Simulation summary

## Ti2NbO5 (space group Pmn21)
r²SCAN+U results
largest atomic magnetic moment: 0.60 μB
magnetization: 0.00 T
ferromagnetic stabilization energy relative to the lowest competing magnetic order: -57 meV per magnetic atom

## Ti$_8$C$_3$N$_4$ (space group C2/m, no. 12)
DFT (r2SCAN) results
atomic volume: 10 Å^3/atom

## Ni$_3$CuAl$_3$Si$_5$ (space group R3m, no. 160)
DFT (r2SCAN) results
incompressibility: 147 GPa

## KMoO$_2$ (space group R-3m, no. 166)
r²SCAN+U results
atomic volume: 14 Å^3/atom

## Ba5Mn2Cu2Al2As6Te2 (space group I-4m2)
DFT (r2SCAN) results
largest atomic magnetic moment: 3.91 μB
magnetization: 0.00 T
ferromagnetic stabilization energy relative to the lowest competing magnetic order: -471 meV per magnetic atom

## VSe (space group P6$_3$/mmc, no. 194)
HSE06+D3 results
formation enthalpy: -1.4 eV atom⁻¹

## sinoite (Si$_2$ON$_2$)
the RPA on formation and cohesion (on r²SCAN's orbitals) results
compound formation energy from RPA total energies: -1.77 eV atom⁻¹
RPA cohesive energy: 5.96 eV atom⁻¹
measured: formation enthalpy -888 kJ/mol (powder, 298.15 K, Knudsen-cell mass spectrometry)

## Cr$_6$C (space group Pmmm, no. 47)
DFT (r2SCAN) results
density: 6.45 g/cm^3
energy above the convex hull of competing phases: 231 meV atom⁻¹
energy of cohesion: 3.85 eV atom⁻¹
D(E$_F$): 0.51 per eV per atom